[r²SCAN+rVV10] K2MgP2Yb (P-4m2): me* in the ab plane = 0.46 m_0, electron m* (∥ c) = 0.58 m_0
[r²SCAN+U+rVV10] Na2TlCrCl8 (P2/m): electron effective mass along b = 0.48 m_0, me* along [101] = 0.53 m_0, me* (2° from [10−1]) = 5.4 m_0
[r²SCAN] K2Cu2GeS4 (P2/c): effective electron mass along a* = 0.35 m_0, electron m* (∥ c) = 0.47 m_0, electron effective mass along b = 0.77 m_0
[r²SCAN+rVV10] GaHRbSb (P3m1): me* in the ab plane = 0.062 m_0, electron m* (∥ c) = 0.64 m_0
[r²SCAN+rVV10] AgBiSeTe (P6_3mc): me* in the ab plane = 0.12 m_0, electron m* (∥ c) = 0.92 m_0
[r²SCAN] AlNa3O6Sc2 (C2/m): electron effective mass me* along the a direction = 0.97 m_0, electron effective mass along b = 1.1 m_0, me* (⊥ ab) = 9.5 m_0
[r²SCAN] Ag2CuCdCl6 (P1): me* at 14° from a = 4.3 m_0, me* (17° from [1−11]) = 37 m_0
[r²SCAN+rVV10] Ba2TeCl2 (P-3m1): me* in the ab plane = 0.66 m_0, electron m* (∥ c) = 0.67 m_0
[r²SCAN] Cd5ZnO6 (C2/m): CB effective mass me* at 9° from the a* direction = 0.16 m_0, electron effective mass along b = 0.16 m_0, me* at 9° from c = 0.16 m_0; vs observed: Cd5ZnO6 (alloy, Fm-3m): electron mass 0.17 m_e (film, 100 nm, ARPES)
[r²SCAN] Rb3LaPu2O9 (P3m1): me* in the ab plane = 24 m_0, electron m* (∥ c) = 19 m_0
[r²SCAN+rVV10] Br8CdTl2 (C2/m): electron effective mass me* along the a direction = 0.28 m_0, electron effective mass along b = 0.41 m_0, me* (⊥ ab) = 0.77 m_0
[r²SCAN+rVV10] Ba2S4Ti (P2_1/c): me* (10° from [101]) = 1.4 m_0, me* (11° from [10−1]) = 3.0 m_0, electron effective mass along b = 4.8 m_0
[r²SCAN+rVV10] Br7IPa3 (P3m1): me* in the ab plane = 24 m_0
[r²SCAN+rVV10] Br6InRh (C2): me* (7° from [101]) = 0.95 m_0, electron effective mass along b = 3.4 m_0, me* (6° from [10−1]) = 11 m_0
[r²SCAN+rVV10] Ag2TeSe2S (Cc): CB effective mass me* at 15° from the a* direction = 0.28 m_0, electron effective mass along b = 0.38 m_0, me* at 15° from c = 1.1 m_0
[r²SCAN+rVV10] MgPa2Rb2Se6 (C2/m): electron effective mass along b = 4.5 m_0, me* at 5° from a = 6.1 m_0, electron effective mass at 5° from the normal to the ab plane = 48 m_0
[r²SCAN+U] Na2CeYO4 (P2/m): electron effective mass along b = 0.83 m_0, electron m* (∥ c) = 0.90 m_0, effective electron mass along a* = 1.2 m_0
[r²SCAN+U] Cs3F6U (C2/m): CB effective mass me* at 7° from the a* direction = 0.46 m_0, electron effective mass along b = 0.49 m_0, me* at 7° from c = 0.56 m_0
[r²SCAN+rVV10] C22H28Cl6O9 (R3m): me* in the ab plane = 23 m_0
[r²SCAN+rVV10] C6H18N16O6 (P-1): CB effective mass me* at 16° from the a* direction = 2.0 m_0, me* at 15° from b = 10 m_0, electron effective mass at 3° from the normal to the ab plane = 40 m_0
[r²SCAN+rVV10] C18H22CoN4O16 (P-1): me* (4° from [1−10]) = 5.4 m_0, me* (15° from [110]) = 12 m_0
[r²SCAN+rVV10] As4MnS7 (C2/m): electron effective mass along b = 0.13 m_0, electron effective mass me* along the a direction = 0.31 m_0, me* (⊥ ab) = 11 m_0
[r²SCAN] orthorhombic CuO2Sr: electron m* (∥ c) = 0.86 m_0, electron effective mass along b = 34 m_0
[r²SCAN] AlBeGaSe4 (I-4): me* in the ab plane = 0.47 m_0, electron m* (∥ c) = 0.52 m_0